DFT results

| Formula | Symmetry | Case | Theory | Remark | Result | measured |
|---|---|---|---|---|---|---|
| BaPdSe₂O₆ | No. 15 | - | PBEsol | - | average volume per atom 16.9 Å³ per atom | - |
| Fe | No. 225 | - | LDA | doubtful | Voigt-Reuss-Hill Poisson ratio ν_VRH 0.258; aggregate compressional wave velocity VP 7.953 km s⁻¹; vt (polycrystal) 4.542 km s⁻¹; Debye temperature derived from elastic moduli 706.5 K | Fe (Im-3m): longitudinal speed of sound 5.96 km/s (bulk (plate) velocity), transverse speed of sound 3.24 km/s (polycrystal, 295 K), Debye temperature 470 K (compiled low-temperature limit); Fe (α, Im-3m): Poisson's ratio 0.28 (293 K) |
| Zr3Ir6Fe2Co | C2/m | - | HSE06 | doubtful: the cell isn't fully relaxed | average volume per atom 15.4 Å³ per atom | - |
| CaHe₂SnF₆ | No. 225 | - | r2SCAN | - | calculated Eg (direct) 6.997 eV | - |
| SrPbCu₂O₂Se₂ | No. 156 | - | HSE06 | - | calculated VBM–CBM gap 0.00 eV | - |
| Ca₃MgPSbI₂ | No. 6 | - | PBEsol | - | average volume per atom 30.3 Å³ per atom | - |
| ZrPd₂Au | No. 139 | - | HISS | - | N(E) within ~0.2 eV of EF 0.270 states/eV per atom; average electron speed at the Fermi level 7.186 10⁵ m/s | - |
| Mo₃Bi | No. 223 | - | PET-OMAD-S (machine-learned potential) | - | K0 212 GPa | - |
| ScCa₂BiO₆ | No. 146 | - | r2SCAN | doubtful | electron band mass 0.91 mₑ | - |
| HRhSe₂ | No. 31 | cell parameters taken from HRhS₂ | HSE06+D3(BJ) | - | calculated Eg (direct) 0.752 eV | - |
| Pt₂CdCu | No. 123 | - | r2SCAN | - | average volume per atom 15.2 Å³ per atom | - |
| LaNiO4 | P-1 | +1% uniaxial strain along [001] | PET-OMat-S (machine-learned potential) | - | average volume per atom 13.2 Å³ per atom | - |
| LaSc2Ga2N5 | R-3m | on the lattice of YSc2Ga2N5 | DD-r2SCANH | - | calculated Eg (direct) 1.536 eV | - |
| LaNi₂PO | No. 63 | - | HISS+SOC | - | average volume per atom 13.5 Å³ per atom | - |
| ordered In₀.₂₅Ga₀.₇₅Sb₀.₂₅As₀.₇₅ | No. 6 | - | GFN1-xTB (tight binding) | without LO-TO splitting | highest optical phonon frequency at Γ 248 cm-1 | - |
| Hf4Si2AsPTe4 | I-42m | - | HSE06+D3(BJ) | - | K0 72 GPa | - |
| alpha-GeS | - | sheared by +4.5% between the [010] and [100] axes | optB88-vdW | without LO-TO splitting | highest optical phonon frequency at Γ 312 cm-1 | - |
| Sc₂RuGa | No. 123 | P = 1.5 GPa | r2SCAN | - | average volume per atom 17.3 Å³ per atom | - |
| Sc3In2Ga | P4/mmm | - | r2SCAN | - | a-axis length 3.166 angstrom; unit-cell parameter c 12.57 angstrom; density 5.721 g/cc; average nearest-neighbor distance 3.020 angstrom; average distance between Ga and its 12 nearest neighbours 2.998 angstrom | - |
| HfPt₄ | No. 87 | - | LAK | - | calculated VBM–CBM gap 0.00 eV | - |
| SrZn₂AlGe | No. 42 | - | r2SCAN | - | N(E) within ~0.4 eV of EF 0.223 states/eV per atom; ω_max(Γ) of the simulation cell 321.1 cm-1 | - |
| CuAlCl4 | I-4 | - | vdW-DF3-opt2 | - | average volume per atom 23.1 Å³ per atom | CuAlCl4 (Pna21): volume 25.06 Å³/atom (293 K, diffraction) |
| Zr5C | R-3m | - | PBEsol | - | C33 182.0 GPa; C44 26.64 GPa; Voigt-Reuss-Hill Poisson ratio ν_VRH 0.320; aggregate compressional wave velocity VP 5.032 km s⁻¹; vt (polycrystal) 2.587 km s⁻¹; Debye temperature derived from elastic moduli 319.5 K | - |
| VNi₂Al₃ | No. 123 | - | OFR2 | - | ΔEf -0.52 eV/atom | - |
| ordered Cd₀.₅Zn₀.₅O | No. 122 | - | MACE-MPA-0 (machine-learned potential) | - | ΔEf -1.35 eV/atom | - |
| Rb2Li4PSb | Pmm2 | on the lattice of Cs2Li4PSb | HSE06 | - | lowest optical-branch frequency at the BZ center (negative for an imaginary mode) 31.03 cm-1 | - |
| Zn₂SnS₄ | No. 82 | - | PBEsol | - | ΔEf -0.61 eV/atom | - |
| In₆SbAs₅ | No. 8 | - | MACE-MPA-0 (machine-learned potential) | - | average volume per atom 31.0 Å³ per atom | - |
| ZrCoZn | No. 63 | - | MACE-MPA-0 (machine-learned potential) | - | ΔEf -0.37 eV/atom | - |
| Be2HgZnTe4 | Pmm2 | - | r2SCAN | - | average volume per atom 27.0 Å³ per atom | - |
| TaMoW₂ | No. 225 | cell parameters taken from TaNbW₂ | rMS-RPBEl | - | N(E) within ~0.2 eV of EF 0.411 states/eV per atom | - |
| ordered HfSnTe₂.₅S₁.₅ | No. 1 | - | rVV10 | doubtful: the cell and its end members may not have kept one structure | enthalpy of mixing ΔH_mix from the C2/m end members HfSnS₄ and HfSnTe₄ -14.91 meV per atom | - |